When PbSiF6 (R-3) (under biaxial strain of +0.5% in the (10-10) plane) is calculated with LDA, the elastic strain energy is 0.044 meV per atom and the direction-averaged in-plane stress σ_ip (positive for tension) is 0.279 GPa.

When AgLi4I5 (I4/mmm) is calculated with r²SCAN, the hole conductivity effective mass (directional harmonic mean) is 0.493 m₀.

We ran PBE on LiCa4GaAs4 (Cm) and found that its B_0 is 42 GPa.

Measurements on unstrained NbKO3 (Amm2) find a volume of 12.94 Å³/atom (diffraction). When NbKO3 (Amm2) (-1% uniaxial deformation along [100]) is calculated with PET-OMAD-S+D3(BJ) (machine-learned potential), the volume is 12.5 Å3/atom.

We ran MACE-MPA-0 (machine-learned potential) on Ba2NbSnO6 (P4/mmm) (remark: without LO-TO splitting) and found that its ω_max(Γ) is 497 cm^-1.

We ran PBE+U on MgCo3Al8O16 (P-4m2) and found that its highest spin magnetic moment among all atomic sites is 2.700 μ_B.

When Zr2PbSrO6 (P4/mmm) is calculated with SevenNet-l3i5 (machine-learned potential), the heat of formation is -2.78 eV per atom.

When C54 TiSi2 is calculated with WC, the DOS near E_F (about ±0.2 eV) is 0.373 states/eV per atom.

We ran PBE+U on V3Na2O8 (P4bm) and found that its volume is 15.9 Å3/atom.

We ran LDA on IrRu2HfO8 (C2/m) (-1.2% uniaxial deformation along [100]) and found that its DOS near E_F (about ±0.4 eV) is 0.648 states/eV per atom.

We ran PBE+D3(BJ) on MoWS2Se2 (P-6m2) (-1% uniaxial deformation along [1-100]) (remark: doubtful) and found that its direction-averaged optical dielectric constant is 13.04.

We ran PBEsol on Mn2PCl (P3m1) (NM calculation) and found that its lattice parameter a is 2.827 Å, its cell length c is 7.373 Å, its density ρ is 5.736 g/cm³ and its mean nearest-neighbour (NN) spacing is 2.194 Å.

When GaSc3N4 (C2/m) (in the unit cell of Sc3InN4) is calculated with HSE03, the calculated VBM–CBM gap is 1.51 eV.

Measurements on Ni (Fm-3m) find a volume of 10.94 Å³/atom (diffraction). When Ni is calculated with PBE, the volume is 10.9 Å3/atom.

When ZrHfN (Cmmm) (under biaxial strain of -1.2% in the (100) plane) is calculated with PBE, the lattice parameter a is 7.598 Å, the length of lattice vector b is 7.593 Å, the cell length c is 3.240 Å, the density ρ is 10.08 g/cm³, the mean nearest-neighbour (NN) spacing is 2.243 Å and the shortest bond length from Zr to its first coordination sphere is 2.242 Å.

When In3B3N4P2 (P3m1) is calculated with r2SCAN+rVV10, the DOS near E_F (about ±0.4 eV) is 0.262 states/eV per atom.